Calculated properties

1. fcc Ag, (1 1 0) slab, 11.7 Å thick layer: SCC-DFTB (tight binding) calculated band-gap energy 0.00 eV; vs expt.: bulk Ag (Fm-3m): band gap 0 eV (a metal, no gap)
2. ordered Hf0.25Zr0.75N (Pm-3m, no. 221), Nb_Hf center, 1-in-4 replacement: PET-OMat-S (machine-learned potential) substitution energy E_sub 1.51 eV
3. 1T-CrTe2: vdW-DF magnetic moment per atom 0.82 Bohr magnetons per atom; vs expt.: saturation moment per atom 0.7 μB (magnetisation)
4. Si4H, nanosheet, Br-terminated in place of the outermost H: r2SCAN meta-GGA E_vac − E_CBM 4.52 eV
5. ordered Ge0.8Si0.2 (C2/m, no. 12), (0 0 1) slab, 8.5 Å layer with hydrogen surface passivation: HSE06@PBE E_vac − E_VBM 5.21 eV
6. In2SeS (P3m1), sheet, 1 layer: PBE+D3(BJ) (remark: doubtful) E_vac − E_CBM 4.56 eV
7. Rb4HCl3 (P4/mmm, no. 123), (1 1 0) slab, 16.2 Å thick layer: DFT (PBE) (remark: doubtful: it includes the strain energy of another functional's geometry) surface energy γ 0.09 J m-2
8. TaC (P63mc, no. 186), C_i^{×} center, 32-atom supercell, Ta-rich conditions: DFT (PBE) (remark: doubtful: it includes the strain energy of another functional's geometry) E_f 2.30 eV
9. TaNb2N3 (R32, no. 155), (10-10) slab, 4.4 Å thick layer: PET-MAD-S 1.6 (machine-learned potential) surface energy γ 3.32 J m-2
10. zinc-blende InP (F-43m), (110) surface, 4.2 Å film: PBEsol+D3 E_vac − E_CBM 3.53 eV; vs expt.: electron affinity 4.4 eV ((110) face, derived from the photoelectric threshold)
11. Mg3ZnO4 (Pm-3m), Bi substituting for Mg, 8.33% Bi: DFT (PBEsol) calculated largest gap near EF 1.960 eV, calculated ε(lowest unoccupied) − ε(highest occupied) 0.000 eV
12. Ti, (11-20) film, about 9 Å thick, with Nb for the outermost Ti: DFT (PBEsol) D(E) averaged from about 0.2 eV below to about 0.2 eV above EF 1.575 states/eV per atom